wurtzite AlAs (in the GaAs lattice) was studied in GFN1-xTB (tight binding) (remark: without LO-TO splitting), where its ω_max(Γ) equals 294 cm-1. In experiments on unstrained AlAs (zinc blende, F-43m), the highest zone-centre phonon is 363 cm⁻¹ (Raman). Mn3GaN (Pm-3m) was studied in DFT (PBE) (remark: without LO-TO splitting), where its ω_max(Γ) equals 573 cm-1. Zn2Pb (Fd-3m, No. 227) was studied in DFT (PBE) (remark: without LO-TO splitting), where its ω_max(Γ) equals 160 cm-1. Ga2PAs (P3m1, No. 156) was studied in r²SCAN+D4 (remark: without LO-TO splitting), where its ω_max(Γ) equals 363 cm-1. Ga2O3 (R3m) was studied in DFT (PBEsol) (remark: without LO-TO splitting), where its ω_max(Γ) equals 692 cm-1. Experimentally, Ga2O3 (β, C2/m) has a highest zone-centre phonon of 766.7 cm⁻¹ (298 K, Ag(10), highest Raman-active mode). ThAl2 (P6/mmm, No. 191) (ε = +2.4% along [0001], all other strain components zero) was studied in DFT (PBEsol) (remark: without LO-TO splitting), where its ω_max(Γ) equals 393 cm-1. Within PBE+rVV10L, cubic ZrN (remark: without LO-TO splitting) is found to have an ω_max(Γ) of 486 cm-1. Within PET-OMAD-S (machine-learned potential), Sc3V3N8 (P-6, No. 174) (remark: without LO-TO splitting) is found to have an ω_max(Γ) of 951 cm-1. Within GFN1-xTB (tight binding), hexagonal diamond Si (P6_3/mmc, No. 194) (remark: without LO-TO splitting) is found to have an ω_max(Γ) of 439 cm-1. Measurements on it find a highest zone-centre phonon of 516 cm⁻¹ (4-layer polytype, powder, Raman at room temperature). Hf2Zr3Se10 (I4/mmm, No. 139) was studied in MACE-MPA-0 (machine-learned potential) (remark: without LO-TO splitting), where its ω_max(Γ) equals 173 cm-1. chalcopyrite BeSiAs2 was studied in DFT (PBEsol) (remark: without LO-TO splitting), where its ω_max(Γ) equals 559 cm-1. Within GFN1-xTB (tight binding), Al3InP4 (P-43m) (+0.5% biaxial strain in the (001) plane) (remark: without LO-TO splitting) is found to have an ω_max(Γ) of 358 cm-1.